Calculated properties

InLi2Sb (P4/mmm, no. 123), (001) biaxial strain, ε = +2.4% | SCAN (remark: doubtful) | avg. Fermi velocity v_F: 9.890 10⁵ m/s
Zn2STe (P3m1), at 1 GPa | HSE06@PBE | calculated E_gap: 1.0 eV; vs observed: ZnS0.5Te0.5 (alloy) at ambient pressure: band gap = 2.36 eV
Ba (I4/mmm, no. 139) | LDA | incompressibility: 12 GPa; vs observed: Ba (Im-3m): bulk modulus = 9.4 GPa (experimental value quoted from the phonon study of Mizuki et al. 1985)
CsInO2 (P63/mmc) | PBEsol | wavenumber of the lowest-lying optical phonon at the Brillouin zone centre (negative if imaginary): 45.84 cm-1 | direction-averaged optical dielectric constant: 4.681 | polarization-averaged long-wavelength refractive index: 2.163 | double refraction (n_e − n_o): -0.072
LaSb2As3 (P-6m2) | r²SCAN | a: 4.140 Å | length of lattice vector c: 10.69 Å | density: 6.351 g cm⁻³ | mean nearest-neighbour (NN) spacing: 2.946 Å | shortest bond length from As to its first coordination sphere: 2.908 Å | maximum distance from As to its first-shell neighbors: 3.075 Å
Ba3HfO9Ti2 (P4/mmm, no. 123), uniaxial strain ∥ [001]: -1% | PBE | a: 4.105 Å | length of lattice vector c: 12.06 Å | density: 6.781 g cm⁻³ | mean nearest-neighbour (NN) spacing: 2.176 Å | shortest bond length from Hf to its first coordination sphere: 2.052 Å | maximum distance from Hf to its first-shell neighbors: 2.112 Å
GaLa2O6Ti (P4/mmm, no. 123) | PBE | near-Fermi-level density of states (DOS, window half-width ≈ 0.2 eV): 0.335 states/eV per atom | spin polarization around the Fermi energy: 46.78 % | largest local spin magnetic moment μ_spin: 0.365 μB
AsMnNa (P4/nmm, no. 129) | r²SCAN | largest local spin magnetic moment μ_spin: 3.829 μB; vs observed: ordered moment = 4.01 μB (PbFCl type, for Mn, extrapolated to 0 K)
AlInN3Sc (Imm2, no. 44) | PBEsol | calculated E_gap: 1.8 eV
BaHf2O6Sr (P4/mmm, no. 123), (001) biaxial strain, ε = +1% | PBE (remark: doubtful) | harmonic mean of the directional hole effective masses: 1.286 m_e
GeMg2O6Si (Cc, no. 9), (010) biaxial strain, ε = +1.2% | PBEsol | a: 9.629 Å | lattice parameter b: 8.823 Å | length of lattice vector c: 5.148 Å | density: 3.808 g cm⁻³ | mean nearest-neighbour (NN) spacing: 1.756 Å | shortest bond length from Mg to its first coordination sphere: 2.014 Å
Ge13Sn (Cm, no. 8), -3% biaxial strain parallel to (010), zero out-of-plane strain | PBE | energy relative to the unstrained structure: 22.27 meV atom⁻¹ | half-trace of the in-plane stress tensor (compression negative): -5.068 GPa
NbRu2Si2Zr (Pm, no. 6), (010) biaxial strain, ε = -1% | PET-OMat-S (machine-learned potential) | energy relative to the unstrained structure: 2.840 meV atom⁻¹ | half-trace of the in-plane stress tensor (compression negative): -2.922 GPa
BaNb3O6 (R3m, no. 160), uniaxial strain ∥ [0001]: -1% | PBE | near-Fermi-level density of states (DOS, window half-width ≈ 0.2 eV): 0.312 states/eV per atom
TiMoN2 (P-6m2), P-6m2 order with 12% unlike pairs | PBE | near-Fermi-level density of states (DOS, window half-width ≈ 0.4 eV): 0.441 states/eV per atom
AlBNSb (P-6m2, no. 187) | LDA | volume per atom: 19 Å³ per atom
Mg3Sb2 (P-3m1), +1.6% uniaxial strain along [0001] | LDA | volume per atom: 25 Å³ per atom; vs observed: unstrained Mg3Sb2 (P-3m1): volume = 26.18 Å³/atom (diffraction)
CrO8V3 (Cmmm, no. 65) | MACE-MPA-0 (machine-learned potential) | wavenumber of the lowest-lying optical phonon at the Brillouin zone centre (negative if imaginary): 58.29 cm-1
Hg2STe (P4/nmm, no. 129), P = 3 GPa | r²SCAN | a: 4.101 Å | length of lattice vector c: 11.46 Å | density: 9.661 g cm⁻³ | mean nearest-neighbour (NN) spacing: 2.686 Å | average distance from the Hg site to its 6 nearest neighbors: 2.889 Å
AgBePt2 (Fm-3m, no. 225) | optB88-vdW | volume per atom: 15 Å³ per atom
Nb3P4Ta (Pm, no. 6) | AM05 | near-Fermi-level density of states (DOS, window half-width ≈ 0.2 eV): 0.696 states/eV per atom
SeSn3Te2 (P-3m1, no. 164), P = 4 GPa | PBE | volume per atom: 29 Å³ per atom
C3Hf2W (I4/mmm, no. 139) | optB86b-vdW | volume per atom: 12 Å³ per atom
P2Zn3 (Ia-3, no. 206) | PBE | a: 11.45 Å | density: 4.564 g cm⁻³ | mean nearest-neighbour (NN) spacing: 2.382 Å; vs observed: P2Zn3 (tetragonal D5_9 type, P42/nmc): density = 4.55 g/cm³